{"compound": "K2AgAs", "space_group": "Cmcm, #63", "method": "r²SCAN+rVV10", "volume [Å³/atom]": 29.0, "observed": "K2AgAs (C2221): volume = 29.86 Å³/atom (diffraction)"}
{"compound": "LaTaON2", "space_group": "I212121, #24", "method": "DD-r²SCANH with spin-orbit coupling", "excess of the least direct gap over the band gap by DD-r2SCANH [eV]": 0.18}